First-principles data

MACE-MPA-0 (machine-learned potential) predicts that MgSiN2 (magnesium silicon nitride) [P3m1] has a c44 of 25.19 GPa, a ν_VRH of 0.360, a longitudinal wave velocity of the polycrystalline aggregate of 8.088 km s⁻¹, a vt (polycrystal) of 3.783 km s⁻¹ and a Debye temperature (elastic) of 569.6 K. Experimentally, MgSiN2 (Pna21) has a Poisson's ratio of 0.237 (ceramic), a longitudinal speed of sound of 10.33 km/s (polycrystal), a transverse speed of sound of 5.99 km/s (polycrystal) and a Debye temperature of 900 K (polycrystal, from elastic constants).

PET-OMat-S (machine-learned potential) gives In3Ga2Al2As7 [R3m] (-0.5% biaxial strain in the (0001) plane) an energy relative to the unstrained structure of 0.513 meV/atom and an average in-plane stress (tensile positive) of -0.622 GPa.

PET-OMat-S (machine-learned potential) gives VWB4 [P-6m2] a c44 of 219.6 GPa.

DFT (PBEsol) gives Ga6SbBi5 [Cm] (remark: doubtful) a N(E) within ~0.4 eV of EF of 0.093 states/eV per atom.

LAK gives LaCuGa3 [I-4m2] a N(E) within ~0.2 eV of EF of 0.246 states/eV per atom.

DFT (r2SCAN) predicts that CoRu [R-3m] (remark: not the ground state; doubtful) has a total magnetic moment per atom of 1.12 μB/atom.

DFT (PBE) predicts that AgFeGa4Se8 [C2] (+6.75% shear strain between [010] and [100]) has a total magnetic moment per atom of 0.29 μB/atom.

SCAN gives HfWVC3 [P-3m1] (at 15 GPa) a computed energy gap of 0.00 eV.

DFT (PBEsol) predicts that Li3AuH4O4 [Cm] has a ρ_calc of 4.463 g/cm3, a mean nearest-neighbor separation of 1.327 Å, an a of 10.56 Å, a lattice parameter b of 6.529 Å, a c of 3.084 Å and a conventional unit cell angle β of 90.16 °.

DFT (PBEsol) gives FePtNi6 [P4/mmm] (+1% biaxial strain in the (110) plane, other dimensions held) a mean nearest-neighbor separation of 2.481 Å, a shortest Ni–neighbor distance in the first coordination shell of 2.471 Å and a maximum first-shell Ni–neighbour separation r_max of 2.578 Å.

DFT (PBE) gives NbWNiSi6 [I4mm] a volume per atom of 13.6 Å3/atom.

DFT (LDA) gives PdPt2Co3O6 [C2/m] (remark: doubtful) a N(E) within ~0.4 eV of EF of 0.324 states/eV per atom.